rhombohedral diarsenic tritelluride, Ir(Te) defect (6-fold site), substitution level 1/21; r²SCAN+D3(BJ) (remark: doubtful: the k-mesh, or the interpolation on it, may be too coarse); lattice parameter c 28.69 Å; lattice volume change on a per-atom basis -6.134 %
NaLi2Au3C6 in R32; GGA-PBEsol (remark: doubtful); lattice parameter c 15.45 Å
NaRhSe2 in R3m, Cl substituting for Se (site 1 of 2), 12.5% Cl; r²SCAN (remark: doubtful); lattice parameter c 20.08 Å; average distance from the impurity site to the 3 nearest atoms 2.769 Å
Rb7Au5O2 in Immm; GGA-PBEsol; lattice parameter c 16.54 Å; vs lab value: a = 5.671, b = 9.301, c = 16.594 Å (diffraction, on the paper's own axes)
scheelite-type barium molybdate(VI), Zr(Mo) defect, substitution level 1/4; HSE; lattice parameter c 12.70 Å; average distance from the impurity site to the 4 nearest atoms 1.992 Å; lattice volume change on a per-atom basis 2.697 %
CsCdAs3O6 in R3, F(O) defect (next to 1 As), 16.7% F substitution; GGA-PBEsol; lattice parameter c 7.860 Å
LiIrF6 in R-3, Ca(Li) defect, substitution level 1/4; r²SCAN; lattice parameter c 14.09 Å; average distance from the impurity site to the 6 nearest atoms 2.230 Å; lattice volume change on a per-atom basis 7.068 %
6R-tantalum disulphide, N(S) defect (site 1 of 4), substitution level 1/16; r²SCAN+D3(BJ) (remark: doubtful); lattice parameter c 35.72 Å
delta-tungsten mononitride in P-6m2, Y(W) defect, substitution level 1/18; r²SCAN (remark: doubtful: the cells may differ in a second way, such as a distortion that only some of them made, so their differences needn't come from the stated change); lattice parameter c 2.930 Å; lattice volume change on a per-atom basis 2.495 %
hexagonal mercury monoxide, Co(Hg) defect, 16.7% Co substitution; r²SCAN+rVV10; lattice parameter c 8.663 Å; lattice volume change on a per-atom basis -6.711 %
AgInSe2 (AISe) in R-3m, Hg(In) defect, substitution level 1/7; r²SCAN (remark: doubtful); lattice parameter c 19.77 Å
Sn2GeZnO4 in Pm; rVV10 (remark: doubtful); lattice parameter c 9.533 Å; cell angle beta (conventional cell) 100.5 °
BaCaPt2Ga2 in P-3m1, Mg(Ca) defect, substitution level 1/4; r²SCAN (remark: doubtful); lattice parameter c 8.037 Å
ST12 germanium; GGA-PBEsol (remark: doubtful: the k-mesh, or the interpolation on it, may be too coarse); lattice parameter c 6.939 Å; vs lab value: a = 5.93, c = 6.98 Å (diffraction)
Ga5Al3Te3Se5 in P3m1, In substituting for Ga (site 4 of 5), 1 in 15; r²SCAN+D3(BJ) (remark: doubtful); lattice parameter c 33.16 Å
RbNa2Ag3P2 in C2/m; r²SCAN; lattice parameter c 7.454 Å; ρ 4.525 g/cm3; mean nearest-neighbour distance 2.736 Å; Rb–neighbour distance averaged over the 18 closest atoms 3.663 Å
PtN2O2 in R-3m, Pd substituting for Pt, 1 in 7; r²SCAN+rVV10 (remark: doubtful); lattice parameter c 23.70 Å
AgNCO in P2_1/m, Pd(Ag) defect, substitution level 1/8; rVV10 (remark: doubtful); lattice parameter c 5.722 Å
Cs4O5At in I4, N(O) defect (site 2 of 2), substitution level 1/15; r²SCAN; lattice parameter c 6.231 Å; avg. dopant–NN distance 1.976 Å; lattice volume change on a per-atom basis 0.817 %
InSiTe3 in P-31m, Co substituting for Te, 1 in 18; r²SCAN+rVV10; lattice parameter c 7.227 Å; avg. dopant–NN distance 2.444 Å; lattice volume change on a per-atom basis -2.381 %
NdNiSb2 in P4/nmm; GGA-PBEsol (remark: doubtful); lattice parameter c 9.558 Å
SnS2 (stannic sulfide) in I4_1/amd, Ca(Sn) defect, substitution level 1/8; GGA-PBEsol; lattice parameter c 10.68 Å; average distance from the impurity site to the 6 nearest atoms 2.806 Å; lattice volume change on a per-atom basis 3.575 %
GaSiTe4 in I-4, Br(Te) defect, substitution level 1/20; r²SCAN; lattice parameter c 10.68 Å; average distance from the impurity site to the 2 nearest atoms 2.536 Å; lattice volume change on a per-atom basis 1.492 %
LiFeHf2O6 in R3; HSE (remark: doubtful: two programs disagree under PBEsol); lattice parameter c 13.96 Å